First-principles data

- argyrodite-type Ag8SiS6 (Pna2_1, no. 33): vdW-DF2 (remark: it relaxed far from the starting structure) average volume per atom 23.0 Å³/atom; vs measured: volume = 19.59 Å³/atom (diffraction)
- rock salt ThN (Fm-3m, no. 225): HSE06+D3 average volume per atom 16.5 Å³/atom; vs measured: volume = 17.07 Å³/atom (diffraction)
- Ti3O5(OH)2 (C2/m, no. 12): PBE+D3 average volume per atom 11.6 Å³/atom; vs measured: volume = 11.31 Å³/atom (300 K, diffraction)
- celestine (SrSO4) (Pnma, no. 62): vdW-DF-cx average volume per atom 12.8 Å³/atom; vs measured: volume = 12.83 Å³/atom (diffraction)